{"compound": "AlB2-type MgB2", "space_group": "P6/mmm, no. 191", "experiment": "formation enthalpy -13.3 kcal/mol (298 K)", "method": "revPBE", "formation enthalpy [eV/atom]": -0.12}
{"compound": "Ag2MoO4", "space_group": "Fd-3m", "experiment": "a = 9.318 Å (β, cubic spinel)", "method": "revTPSS", "unit-cell edge length a [angstrom]": 9.288}
{"compound": "HoIr2", "space_group": "Fd-3m", "experiment": "volume 17.60 Å³/atom (diffraction)", "method": "revTPSS", "V/N [Å³ per atom]": 17.4}
{"compound": "orthorhombic Ni4B3", "experiment": "volume 8.36 Å³/atom (diffraction)", "method": "r2SCAN0", "V/N [Å³ per atom]": 8.0}
{"compound": "ErVO4", "space_group": "I41/amd", "method": "vdW-DF3-opt2", "formation enthalpy [eV/atom]": -3.24}
{"compound": "Ba3MgTa2O9", "space_group": "P-3m1", "experiment": "volume 13.65 Å³/atom (diffraction)", "method": "PBE0", "V/N [Å³ per atom]": 13.7}
{"compound": "K3SmGa3B12S12I", "space_group": "P6322, no. 182", "system": "geometry: r2SCAN", "experiment": "optical gap 2.35 eV (diffuse reflectance)", "method": "HISS", "remark": "4f levels left out", "calculated band gap [eV]": 3.89}
{"compound": "SrHfO3", "space_group": "Pnma", "experiment": "SrHfO3 (Pnma): band gap 6.1 eV (film, spectroscopic ellipsometry)", "method": "HSE06", "calculated band gap [eV]": 5.82}
{"compound": "wolframite NiWO4", "method": "LDA", "remark": "the highest of several in any direction", "zone-center LO phonon frequency [cm⁻¹]": 817}
{"compound": "hcp Gd", "space_group": "P63/mmc", "experiment": "shear modulus 21.8 GPa (hexagonal), Young's modulus 57.3 GPa, Poisson's ratio 0.259 (α (hcp)), C11 67.8 GPa (hexagonal, single crystal, 298 K), C12 25 GPa (α, hcp, single crystal, 298 K, adiabatic), C13 20.7 GPa (single crystal)", "method": "r2SCAN+D3", "shear modulus of a randomly oriented polycrystal [GPa]": 26.3, "E_iso [GPa]": 64.3, "isotropic Poisson ratio ν": 0.224, "c11 [GPa]": 78.2, "c12 [GPa]": 27.0, "c13 [GPa]": 14.9}
{"compound": "BiO(IO3)", "space_group": "Pca21, no. 29", "system": "r2SCAN+rVV10 optimized structure", "method": "DD-RSH-CAM with spin-orbit coupling", "calculated Eg^dir [eV]": 4.28}
{"compound": "chalcopyrite ZnSnAs2", "space_group": "I-42d", "system": "on the r2SCAN+rVV10 structure", "experiment": "band gap 0.67 eV", "method": "r2SCAN+rVV10 with independent particles and HSE06's gap, where absorption reaches 1 per μm", "calculated optical energy gap [eV]": 0.82}
{"compound": "YLF (LiYF4)", "experiment": "bulk modulus 81 GPa (Voigt average of ultrasonic elastic constants)", "method": "B3LYP", "compression modulus [GPa]": 83}
{"compound": "zincblende HgTe", "experiment": "bulk modulus 42.3 GPa (zincblende)", "method": "AM05", "compression modulus [GPa]": 39}
{"compound": "EuBiW2O9", "space_group": "Pnma, no. 62", "experiment": "volume 13.99 Å³/atom (293 K, diffraction)", "method": "revPBE", "V/N [Å³ per atom]": 15.1}
{"compound": "Ba8Sn4S15", "space_group": "Pca21, no. 29", "method": "PBE0", "formation enthalpy [eV/atom]": -1.65}
{"compound": "CeVO4", "space_group": "I41/amd", "method": "BLYP", "spin moment per Ce atom [Bohr magnetons]": 0.81}
{"compound": "EuIr2Si2", "space_group": "I4/mmm", "method": "rVV10", "magnetic moment [Bohr magnetons per atom]": 1.35}
{"compound": "C15 TmPt2", "experiment": "a = 7.556 Å (diffraction)", "method": "RPBE", "unit-cell edge length a [angstrom]": 7.697}
{"compound": "Cs3Cu2I5", "space_group": "Pnma, no. 62", "experiment": "a = 10.174, b = 11.653, c = 14.362 Å (diffraction, on the paper's own axes)", "method": "vdW-DF2", "unit-cell edge length a [angstrom]": 10.551, "b lattice parameter [angstrom]": 12.029, "length of lattice vector c [angstrom]": 14.670}
{"compound": "Fe2P-type Pt2Ge", "method": "MACE-MPA-0 (a learned potential that was trained on PBE), at its own relaxed structure and not DFT's", "V/N [Å³ per atom]": 15.7}
{"compound": "Cs2AgVS4", "space_group": "Fddd, no. 70", "experiment": "a = 5.846, b = 13.943, c = 24.241 Å (on the paper's own axes)", "method": "HSEsol", "unit-cell edge length a [angstrom]": 5.775, "b lattice parameter [angstrom]": 13.966, "length of lattice vector c [angstrom]": 24.031}
{"compound": "CdI2-type MnI2", "method": "r²SCAN", "V/N [Å³ per atom]": 35.5}
{"compound": "BaLa2In2Se7", "space_group": "Pbam, no. 55", "method": "r2SCAN+D3", "formation enthalpy [eV/atom]": -1.73}
{"compound": "scheelite-type SrMoO4", "space_group": "I41/a", "method": "r²SCAN", "cohesive energy per atom [eV/atom]": 5.89}
{"compound": "B2 NiAl", "space_group": "Pm-3m", "experiment": "C44 112 GPa (B2, single crystal, 298 K)", "method": "OFR2", "c33 [GPa]": 224, "c44 [GPa]": 130, "c66 [GPa]": 130}
{"compound": "tetragonal PtS", "experiment": "formation enthalpy -83.7 kJ/mol (powder, 298 K)", "method": "PBEsol", "formation enthalpy [eV/atom]": -0.46}
{"compound": "monoclinic WO2", "method": "LAK", "remark": "in its own antiferromagnetic order", "magnetic moment [Bohr magnetons per atom]": 0.00}
{"compound": "BaCu2GeS4", "space_group": "P3121, no. 152", "experiment": "BaCu2GeS4 (P31): volume 21.65 Å³/atom (diffraction)", "method": "BEEF-vdW", "V/N [Å³ per atom]": 22.6}
{"compound": "Tl2SeO4", "space_group": "Pnma, no. 62", "experiment": "a = 7.927, b = 6.086, c = 10.934 Å (291 K, diffraction, on the paper's own axes)", "method": "r²SCAN", "unit-cell edge length a [angstrom]": 8.003, "b lattice parameter [angstrom]": 5.867, "length of lattice vector c [angstrom]": 11.287}
{"compound": "huntite-type YAl3(BO3)4", "experiment": "C33 270.9 GPa (295 K, ultrasonic pulse-echo), C44 74.9 GPa (295 K, ultrasonic pulse-echo)", "method": "revPBE", "c33 [GPa]": 241, "c44 [GPa]": 63.7, "c66 [GPa]": 93.6}
{"compound": "rocksalt KBr", "experiment": "longitudinal speed of sound 3.08 km/s (at 298 K), transverse speed of sound 1.695 km/s (isotropic speed), Debye temperature 174 K (near absolute zero)", "method": "LDA", "compressional wave velocity vp [km s⁻¹]": 3.30, "vT [km s⁻¹]": 1.78, "Debye temp. [K]": 175}